DFT results

vanadium gallium nitride (V3Ga2N) [No. 213] by DFT (r2SCAN) => formation energy per atom -0.69 eV atom⁻¹
Co3Ni3Cu [Pmma] by DFT (r2SCAN) => formation energy per atom 0.00 eV atom⁻¹
nickel gallium germanide (Ni3Ga2Ge) [No. 62] by DFT (r2SCAN) => formation energy per atom -0.27 eV atom⁻¹
Zn2Al2PN5 [No. 59] by r2SCAN+rVV10 => formation energy per atom -0.77 eV atom⁻¹
cobalt molybdenum nitride (CoMoN2) [No. 194], treated as non-magnetic by DFT (r2SCAN) => formation energy per atom -0.24 eV atom⁻¹
lithium zirconium sulfide (LiZr2S3) [No. 144] by DFT (r2SCAN) => formation energy per atom -1.81 eV atom⁻¹
copper ruthenium tungsten oxide (Cu2RuWO6) [No. 13] by DFT (r2SCAN) => formation energy per atom -1.32 eV atom⁻¹
LiY4Co3C4 [Fmmm] by DFT (r2SCAN) => formation energy per atom -0.30 eV atom⁻¹
Cu2SiO4 [No. 141] by r2SCAN+U => formation energy per atom -1.70 eV atom⁻¹
LiCu2AsO4 [No. 121] by r2SCAN+U+rVV10 => formation energy per atom -1.30 eV atom⁻¹
iron zinc arsenide (Fe3Zn3As4) [No. 59] by r2SCAN+rVV10 => formation energy per atom -0.07 eV atom⁻¹
zinc beryllium telluride (ZnBe2Te3) [No. 194] by r2SCAN+rVV10 => formation energy per atom -0.25 eV atom⁻¹
PrB2O4Cl [No. 4] by r2SCAN+rVV10 => formation energy per atom -2.93 eV atom⁻¹
gallium rhenium nitride (Ga2ReN3) [No. 8] by DFT (r2SCAN) => formation energy per atom -0.33 eV atom⁻¹
Be2AlPN4 [No. 121] by DFT (r2SCAN) => formation energy per atom -1.29 eV atom⁻¹
nickel aluminum silicide (Ni12Al11Si) [No. 164] by DFT (r2SCAN) => formation energy per atom -0.66 eV atom⁻¹
manganese cobalt germanide (Mn2CoGe) [No. 8] by DFT (r2SCAN) => formation energy per atom -0.07 eV atom⁻¹
BaSnSb2S6 [No. 15] by r2SCAN+rVV10 => formation energy per atom -0.82 eV atom⁻¹
zirconium boride (ZrB3) [No. 166] by DFT (r2SCAN) => formation energy per atom -0.52 eV atom⁻¹
ordered AlGe0.75Si0.25Se [No. 6] by r2SCAN+rVV10 => formation energy per atom -0.57 eV atom⁻¹
FePdSnGeS4 [No. 7] by r2SCAN+rVV10 => formation energy per atom -0.47 eV atom⁻¹
barium zirconium oxide (BaZrO3) [No. 140] by DFT (r2SCAN) => formation energy per atom -3.60 eV atom⁻¹; vs measured: BaZrO3 (cubic perovskite, Pm-3m): formation enthalpy -1780 kJ/mol (powder, 298.15 K, emf third-law analysis combined with binary oxide data)
GeS4 [No. 5] by r2SCAN+rVV10 => formation energy per atom -0.20 eV atom⁻¹
gold tantalum selenide (AuTaSe) [No. 12] by r2SCAN+rVV10 => formation energy per atom -0.45 eV atom⁻¹
titanium molybdenum nitride (Ti3MoN4) [No. 221] by DFT (r2SCAN) => formation energy per atom -1.50 eV atom⁻¹
SnP2S7 [P2/c] by r2SCAN+rVV10 => formation energy per atom -0.24 eV atom⁻¹
copper niobium sulfide (Cu3NbS4) [No. 82] by DFT (r2SCAN) => formation energy per atom -0.63 eV atom⁻¹
NiAuTe [P21/m] by r2SCAN+rVV10 => formation energy per atom -0.10 eV atom⁻¹
AgZrNS [Pmmn] by DFT (r2SCAN) => formation energy per atom -1.23 eV atom⁻¹
NiAsO4 [P21/c] by r2SCAN+U => formation energy per atom -1.20 eV atom⁻¹
cobalt manganese oxide (Co2MnO3) [No. 44] by r2SCAN+U => formation energy per atom -1.48 eV atom⁻¹
Ca3TiOS4 [No. 1] by DFT (r2SCAN) => formation energy per atom -2.38 eV atom⁻¹